{"formula": "CsScSSe", "sg": "R3m", "xc": "DD-RSH-CAM", "calculated direct band gap [eV]": 3.319}
{"formula": "tetragonal GaInAg2Te4", "sg": "No. 82", "case": "external pressure of 2 GPa", "xc": "evGW@r2SCAN", "calculated direct band gap [eV]": 1.286, "experimental value": "AgGa0.5In0.5Te2 (alloy, I-42d): band gap = 1.14 eV (film, optical absorption)"}
{"formula": "B2NP", "sg": "Pmc21", "case": "+2.4% biaxial strain in the (001) plane", "xc": "rSCAN", "calculated direct band gap [eV]": 1.165}
{"formula": "Al5N2As3", "sg": "Imm2", "xc": "TASK", "remark": "doubtful: the gap is so narrow that the bands may be crossed or inverted", "calculated direct band gap [eV]": 0.028}
{"formula": "rutile SnO2", "sg": "P42/mnm", "case": "+2.4% uniaxial strain along [001]", "xc": "GW (G₀W₀@r2SCAN)", "calculated direct band gap [eV]": 2.735, "experimental value": "unstrained SnO2 (P42/mnm): band gap = 3.6 eV (300 K, optical)"}
{"formula": "rhombohedral NbRb3SeTe3", "sg": "No. 160", "case": "(0001) biaxial strain, ε∥ = +2.4%, ε⊥ = 0", "xc": "HSE06", "calculated direct band gap [eV]": 1.965}
{"formula": "rhombohedral TaCu3S3Se", "sg": "No. 160", "case": "keeping the Cu3VS3Se lattice", "xc": "revPBE0", "calculated direct band gap [eV]": 4.001}
{"formula": "tetragonal AuH4WNS4", "sg": "No. 82", "xc": "rVV10", "calculated direct band gap [eV]": 1.641}
{"formula": "2H-tungsten disulfide", "sg": "No. 194", "case": "applied [0001]–[1-100] shear of +6.75%", "xc": "MN12-SX", "calculated direct band gap [eV]": 2.381, "experimental value": "unstrained WS2 (P63/mmc): smallest direct gap = 1.97 eV (spectroscopic ellipsometry)"}
{"formula": "zircon-type ScPO4", "sg": "I41/amd", "xc": "r2SCAN+rVV10", "calculated direct band gap [eV]": 5.488}
{"formula": "tetragonal MgBa2Te2F2", "sg": "No. 115", "xc": "PBE0", "calculated direct band gap [eV]": 3.856, "G_Hill [GPa]": 21.19, "E_Hill [GPa]": 54.19, "elastic stiffness constant C11 [GPa]": 79.51, "elastic stiffness constant C12 [GPa]": 18.46, "elastic stiffness constant C13 [GPa]": 30.47}
{"formula": "rhombohedral HfSrF6", "sg": "No. 166", "xc": "r2SCAN0", "calculated direct band gap [eV]": 10.21}